Computed values

crystal & space group & case & functional & mean atomic volume [Å³/atom] & expt. \\
\hline
rubidium selenide (Rb2Se) & P63mc & - & DFT (PBE) & 44 & Rb2Se (Fm-3m): volume = 42.97 Å³/atom (diffraction) \\
Mn3KO6 & Cmcm & - & DFT (r2SCAN) & 14 & - \\
Co6HfCeB4 & P6/mmm & no spin & DFT (r2SCAN) & 10 & - \\
Cd3LiKS4 & R3m & - & HSEsol & 23 & - \\
Cr8Tl4O25 & Cm & - & r²SCAN+U & 16 & - \\
ZrIBr & Pmn21 & - & r²SCAN+rVV10 & 29 & - \\
Cr2Mn3O8 & C2/m & - & DFT (r2SCAN) & 11 & - \\
MnAsS & Pmn21 & - & DFT (PBE) & 14 & - \\
LaAgAu & Pnma & - & DFT (r2SCAN) & 24 & - \\
monoclinic scandium oxyfluoride & - & - & DFT (r2SCAN) & 11 & volume = 11.46 Å³/atom (diffraction) \\
Ga7Pt3 & Im-3m & - & DFT (PBE) & 18 & - \\
BiY2Se3I3 & Pmmn & - & r²SCAN+D4 & 36 & - \\
manganese(III) chloride (MnCl3) & R-3m & - & r²SCAN+rVV10 & 28 & - \\
europium oxyhydroxide (EuO(OH)) & R-3m & - & DFT (r2SCAN) & 13 & - \\
Rb2ZrI6 & P4/mnc & - & r²SCAN+rVV10 & 42 & - \\
Al4LaCa2B12 & P4/mmm & - & DFT (PBE) & 13 & - \\
silver(II) oxide (AgO) & P42/mmc & - & DFT (r2SCAN) & 15 & AgO (C2/c): volume = 13.31 Å³/atom (diffraction) \\
ordered BaTe0.5Se1.5 & Pc & - & r²SCAN+rVV10 & 35 & - \\
CuSrN & I4/mmm & - & DFT (r2SCAN) & 18 & CuSrN (Pnma): volume = 17.92 Å³/atom (diffraction) \\
Mn8Ir2Pt7Ga2 & I4mm & - & DFT (r2SCAN) & 15 & - \\
Fe2HfSi2 & I4/mmm & - & DFT (r2SCAN) & 14 & - \\
Ta2Li3S4Cl & R-3m & - & DFT (r2SCAN) & 16 & - \\
Be2Ir3La & P6/mmm & - & DFT (r2SCAN) & 15 & - \\
Rh2VLi & Fm-3m & - & DFT (r2SCAN) & 13 & - \\